DFT results

According to HISS+SOC, Ag5Lu in C2/m has a calculated bandgap of 0.00 eV.
At the mBEEF level, InTiCl6 in R-3 (remark: doubtful: it includes the strain energy of another functional's geometry) shows an enthalpy of formation of -1.46 eV atom⁻¹.
At the HSE level, P2-type sodium cobalt oxide shows a calculated bandgap of 3.99 eV.
According to HSE06+D3, C2H8FN4O4P in Cc (uniaxial strain ∥ [001]: -1%) has a calculated Eg (direct) of 6.697 eV, an E(ε) − E(0) of 0.070 meV/atom and a uniaxial tensile stress (negative in compression) of -0.171 GPa.
At the BEEF-vdW level, TaW3B4 in Amm2 (under biaxial strain of +2% in the (100) plane) shows a calculated bandgap of 0.00 eV.
According to r²SCAN, potassium pentaselenide in C2/m has an average electron effective mass of 0.46 m_e.
According to GGA-PBEsol, NiPdCo4 in Amm2 has a density of states N(E) averaged over approximately EF ± 0.2 eV of 0.893 states/eV per atom, a spin polarization ratio near the Fermi energy of -67.23 % and a highest spin magnetic moment among all atomic sites of 1.719 μ_B.
According to PET-OMat-S (machine-learned potential), B2Al5As4Bi3 in R3m has a G_Hill of 27.41 GPa, a Hill-averaged Young's modulus of 71.11 GPa, a C11 of 87.34 GPa, a C12 of 38.75 GPa, a C13 of 39.51 GPa and a C33 of 121.9 GPa.
At the r²SCAN level, Y4IrTe3 in Cmmm (P2/m order) (remark: doubtful: a label or description may not fit the structure that was computed) shows a density of states N(E) averaged over approximately EF ± 0.4 eV of 0.617 states/eV per atom and a ΔE relative to the Cmmm configuration of 0.000 meV/atom.
At the PET-OMat-S (machine-learned potential) level, BiSnCu2Au2 in Cmmm shows a V/N of 19.7 Å³ per atom.
At the HSEsol level, C3H5N9 in P-1 (+1.5% biaxial strain in the (001) plane) shows a calculated Eg (direct) of 4.750 eV and a reciprocal of the direction-averaged inverse hole effective mass of 5.243 m_e.
At the GGA-PBEsol level, ordered Cd0.5Zn0.5Te in R3m shows a V/N of 30.8 Å³ per atom.
According to PET-OMAD-S (machine-learned potential), ZrAg2SSe2 in Cmc2_1 has a G_Hill of 8.64 GPa, a Hill-averaged Young's modulus of 24.02 GPa, a ν (Hill average) of 0.390, a longitudinal sound speed in the polycrystalline material of 2.902 km s⁻¹, an isotropic aggregate VS of 1.234 km s⁻¹ and a Debye temperature (elastic) of 143.5 K.
According to HSE, NiAs-type titanium monosulfide (at a pressure of 3 GPa) has a calculated bandgap of 0.00 eV.
According to r²SCAN, NiAs-type SnPt in P6_3/mmc (shear strain of +2.4% between the [11-20] and [1-100] directions) has a mean nearest-neighbor separation of 2.748 Å, a min. Sn–1NN distance of 2.754 Å and a maximum first-shell bond length around tin of 2.758 Å.
At the r2SCAN+D3(BJ) level, Nb2TiS2Se4 in P3m1 shows a V/N of 21.7 Å³ per atom.
According to r²SCAN, Sn2IrMg in Cmcm has a cell parameter a of 4.089 Å, a b-axis length of 9.838 Å, a unit-cell edge length c of 8.117 Å, a density ρ of 9.235 g/cm³ and a mean nearest-neighbor separation of 2.750 Å.
At the GGA-PBEsol level, SmRbO2 in R-3m (uniaxial strain ∥ [0001]: -0.75%) shows a cell parameter a of 3.562 Å, a unit-cell edge length c of 19.13 Å, a density ρ of 6.347 g/cm³, a mean nearest-neighbor separation of 2.489 Å, a min. Sm–1NN distance of 2.350 Å and a maximum first-shell bond length around samarium of 2.350 Å. Experimentally, unstrained SmRbO2 (R-3m) has a = 3.595, c = 19.55 Å (diffraction).
According to r²SCAN, Hf7Pb2O16 in R-3 has a V/N of 12.5 Å³ per atom.
At the HSE level, Cr2V5Ti in I4/mmm shows a density of states N(E) averaged over approximately EF ± 0.2 eV of 1.072 states/eV per atom.
According to HSE06+D3(BJ), 2H-tantalum disulfide in P6_3/mmc (uniaxial strain ∥ [1-100]: -1.2%) has a V/N of 17.8 Å³ per atom. In experiments on unstrained TaS2 (P63/mmc), the volume is 19.18 Å³/atom (diffraction).
At the LDA level, a sheet of ordered SnSe0.75Te0.25 (biaxial strain ε∥ = +1.5%) shows a reciprocal of the direction-averaged inverse hole effective mass of 0.237 m_e.
At the MACE-MPA-0 (machine-learned potential) level, ScGeIO6 in P312 (remark: without LO-TO splitting) shows a maximum zone-center phonon frequency (no LO-TO splitting) of 601 cm⁻¹.
According to rVV10, C24H12Cl6 in P-1 has an enthalpy of formation of -0.04 eV atom⁻¹.